Computed values

Compound & Space group & System & Method & Remark & Result & measured \\
\hline
C18H10Cl2O2Se2 & P21/c & - & r2SCAN+D3(BJ) & - & calculated E_g 1.3 eV & - \\
As3N5 & C2/c & - & HSE06 & - & calculated direct band gap 3.441 eV & - \\
NbTa2Ge2Si4 & Fmm2 & - & PBEsol & - & lowest zone-centre optic mode frequency (negative when imaginary) 97.11 cm⁻¹ & - \\
In7Te10 & R32 & at 1.5 GPa & evGW0@PBEsol & - & calculated direct band gap 1.765 eV & - \\
Co2AgNi & P4/mmm & - & MACE-MPA-0 (machine-learned potential) & - & E_f 0.3 eV/atom & - \\
cobalt niobate (CoNb2O6) & P42/mnm & - & HSE06 & - & calculated E_g 3.2 eV & - \\
BaPtSi & P213 & - & SevenNet-0 (machine-learned potential) & - & E_f -1.0 eV/atom & - \\
C5FeO5 & C2/c & 1.5 GPa & r2SCAN+D3(BJ) & - & lattice parameter a 11.17 Å; b 6.442 Å; lattice constant c 8.770 Å; crystal density 2.175 g/cm³; mean NN distance 1.200 Å; longest O–X distance (X = first-shell neighbor) 1.145 Å & C5FeO5 (C2/c): a = 11.71, b = 6.8, c = 9.28 Å (X-ray diffraction, on the paper's own axes) \\
MgIn2HfO6 & R-3 & -0.5% [1-100] uniaxial strain & HSE06 & - & calculated E_g 4.3 eV & - \\
vacancy-ordered double perovskite rubidium hexachloroplatinate & Fm-3m & (001) plane strained biaxially by -0.5% & MS-PBEl & doubtful & effective mass of electrons 0.78 m_0 & - \\
Cd2Be2SeTe3 & P3m1 & - & r2SCAN & - & bulk modulus K 48 GPa & - \\
TiNb2Mn3 & P4/mmm & +3.6% [001] uniaxial strain & r2SCAN & - & volume per atom 14 Å^3/atom & - \\